Compound	Space group	Method	Result	observed
Rh2BiAs	Pmn2_1	DFT (PBEsol)	volume 18 Å³ per atom	-
ZnIn2Se2S2	C2	optB86b-vdW	volume 25 Å³ per atom	-
LiIO3	P63	r²SCAN+D4	volume 13 Å³ per atom	volume = 13.44 Å³/atom (diffraction)
cotunnite HfO2	Pnma	DFT (r2SCAN)	volume 10 Å³ per atom	HfO2 (P21/c): volume = 11.53 Å³/atom (diffraction)
ZnSeO4 (zinc selenate)	I-4	DFT (r2SCAN)	density 3.45 g/cm³; energy above competing phases 27 meV/atom; cohesive energy 3.57 eV/atom	-
PdSeS	Pca2_1	r²SCAN+rVV10	calculated least direct gap 0.83 eV	PdSeS (alloy, Pbca): band gap = 0.65 eV
WOSCl6	P1	r²SCAN+rVV10	calculated band gap 0.3 eV	-
NaCl-type sodium hydride	-	rev-vdW-DF2	density 1.43 g/cm³; energy above competing phases -252 meV/atom	density = 1.39 g/cm³ (298 K)
LiSmS2	R-3m	r²SCAN+rVV10	volume 21 Å³ per atom	-
Ba2LaCl7	C2/c	r²SCAN+rVV10	magnetic moment 0.0 μB per atom	-
2H-NbSe2	P63/mmc	r²SCAN+D4	density 6.13 g/cm³; energy above competing phases -51 meV/atom; states at Fermi level 0.32 per eV per atom	density = 6.3 g/cm³ (hexagonal, 298 K)
TcP3	Pnma	DFT (r2SCAN)	density 5.14 g/cm³; energy above competing phases -3 meV/atom; cohesive energy 4.63 eV/atom	-